{"formula": "AgYTe2", "sg": "P-3m1, No. 164", "xc": "HSE", "average volume per atom [Å³ per atom]": 29}
{"formula": "H", "sg": "Pa-3, No. 205", "case": "under an applied pressure of 1 GPa", "xc": "SCAN+rVV10", "remark": "doubtful: the pseudopotential, basis or grid may have caused an error", "average volume per atom [Å³ per atom]": 8}
{"formula": "Al2Ga2InN5", "sg": "Imm2, No. 44", "xc": "PBEsol0", "average volume per atom [Å³ per atom]": 11}
{"formula": "PdMn2Nb3", "sg": "P4/mmm, No. 123", "xc": "MS0", "average volume per atom [Å³ per atom]": 15}
{"formula": "ZnBaGe", "sg": "P63/mmc, No. 194", "xc": "LDA", "average volume per atom [Å³ per atom]": 26, "experiment": "volume 27.68 Å³/atom (diffraction)"}
{"formula": "SnTiZrS6", "sg": "P3m1, No. 156", "xc": "rVV10", "average volume per atom [Å³ per atom]": 22}
{"formula": "HfAg3KSe4", "sg": "P-43m, No. 215", "xc": "GGA-PBEsol", "average volume per atom [Å³ per atom]": 29}
{"formula": "Ta3Nb3As3Sb2P", "sg": "C2", "case": "at 4 GPa", "xc": "HISS", "average volume per atom [Å³ per atom]": 18}
{"formula": "In4SbAs3", "sg": "Pm-3m, No. 221", "xc": "HSE", "average volume per atom [Å³ per atom]": 24}
{"formula": "Cd4SeTe3", "sg": "Pm, No. 6", "xc": "Stillinger-Weber (force field)", "average volume per atom [Å³ per atom]": 32}
{"formula": "HgCa", "sg": "Cmcm, No. 63", "xc": "r²SCAN", "average volume per atom [Å³ per atom]": 28}
{"formula": "NiIrTiGe", "sg": "I-4m2, No. 119", "xc": "r²SCAN", "average volume per atom [Å³ per atom]": 14}
{"formula": "Hf2TiN", "sg": "P63/mmc", "xc": "r²SCAN", "average volume per atom [Å³ per atom]": 16}
{"formula": "VP2", "sg": "C2/m, No. 12", "xc": "r²SCAN", "average volume per atom [Å³ per atom]": 14}
{"formula": "CuTeF6", "sg": "Fm-3m, No. 225", "xc": "r²SCAN", "average volume per atom [Å³ per atom]": 17}
{"formula": "Cd4PbTe2Se3", "sg": "Cm, No. 8", "xc": "PET-MAD-S 1.6+D3(BJ) (machine-learned potential)", "average volume per atom [Å³ per atom]": 32}
{"formula": "cubic perovskite FeSrO3", "sg": "Pm-3m, No. 221", "case": "+3% (110) biaxial strain", "xc": "GGA-PBEsol", "average volume per atom [Å³ per atom]": 11}
{"formula": "PdGe", "sg": "P4/nmm, No. 129", "xc": "r2SCAN+rVV10", "average volume per atom [Å³ per atom]": 16, "experiment": "PdGe (Pnma): volume 15.75 Å³/atom (diffraction)"}
{"formula": "Pb2Ag2Ba", "sg": "I4/mmm, No. 139", "xc": "HSE", "average volume per atom [Å³ per atom]": 29}
{"formula": "PtAu2", "sg": "C2/m", "case": "-2.4% uniaxial strain along [100]", "xc": "HSE", "average volume per atom [Å³ per atom]": 17}
{"formula": "Cs2PbMnBr6", "sg": "P-3m1", "xc": "PET-OMat-S (machine-learned potential)", "average volume per atom [Å³ per atom]": 40}
{"formula": "Al4GaRhSc", "sg": "P4/mmm, No. 123", "xc": "revTPSS", "average volume per atom [Å³ per atom]": 17}
{"formula": "MoRuTi2N2", "sg": "Imm2, No. 44", "xc": "GGA-PBEsol", "average volume per atom [Å³ per atom]": 11}
{"formula": "LaSF", "sg": "R-3m", "xc": "PET-MAD-S 1.6 (machine-learned potential)", "average volume per atom [Å³ per atom]": 23, "experiment": "LaSF (P4/nmm): volume 18.96 Å³/atom (diffraction)"}
{"formula": "WV4Zr", "sg": "F-43m, No. 216", "case": "under an applied pressure of 3 GPa", "xc": "optB88-vdW", "average volume per atom [Å³ per atom]": 15}
{"formula": "In4NPAs2", "sg": "P3m1, No. 156", "case": "+1.5% (10-10) biaxial strain", "xc": "HSE", "average volume per atom [Å³ per atom]": 25}
{"formula": "MgS2", "sg": "Pnnm, No. 58", "xc": "HISS+SOC", "average volume per atom [Å³ per atom]": 19}
{"formula": "Mo4Nb3Ta", "sg": "Pmmm, No. 47", "xc": "HSE", "average volume per atom [Å³ per atom]": 16}
{"formula": "Y2GaAg", "sg": "Fm-3m", "xc": "r2SCAN+SOC", "average volume per atom [Å³ per atom]": 23}
{"formula": "MoLa6O12", "sg": "R-3, No. 148", "xc": "r²SCAN", "average volume per atom [Å³ per atom]": 16}
{"formula": "YLiS2", "sg": "I41/amd, No. 141", "xc": "optB88-vdW", "average volume per atom [Å³ per atom]": 20}
{"formula": "monoclinic Nb6C5", "sg": "C2/m, No. 12", "xc": "vdW-DF3-opt2", "average volume per atom [Å³ per atom]": 12, "experiment": "volume 12.00 Å³/atom (diffraction)"}